First-principles data

monoclinic MoSTe [Cm], uniaxial strain ∥ [010]: +3% by HSE06+D3(BJ) => atomic volume 20.4 Å³/atom
A15 Mo₃Ir, uniaxial strain ∥ [111]: -1% by HSE06 => atomic volume 15.0 Å³/atom
AuCuSn [Imm2] by LDA (remark: doubtful: it relaxed to a cell whose proportions differ from the given one's by over 8%) => atomic volume 18.1 Å³/atom
Ba3MgAg2 [P4/mmm] by PET-MAD-S 1.6 (machine-learned potential) => atomic volume 35.7 Å³/atom
rhombohedral AlBAs₂ [R3m], uniaxial strain ∥ [1-100]: -3% by CAM-B3LYP => atomic volume 17.7 Å³/atom
tetragonal Sr₂RhAuN [P4/mmm] by PET-OMat-S (machine-learned potential) => atomic volume 22.4 Å³/atom
tetragonal Cu₂VS₄ [P-42m], biaxially strained by +0.8% in the (001) plane by rVV10 => atomic volume 21.2 Å³/atom
tetragonal YCuAl₅ [P4/mmm] by r2SCAN+rVV10 => atomic volume 17.6 Å³/atom
tetragonal PdPtS₂ [I4₁22] by PBEsol => atomic volume 18.3 Å³/atom
Mo [Fd-3m] by rSCAN => atomic volume 16.2 Å³/atom [experimental value: Mo (Im-3m): volume = 15.59 Å³/atom (diffraction)]
trigonal ZrHfS₃Te [P3m1] by r2SCAN+rVV10 => atomic volume 24.9 Å³/atom
monoclinic ScBiS₂ [C2/c], uniaxial strain ∥ [010]: -2.4% by LDA => atomic volume 23.0 Å³/atom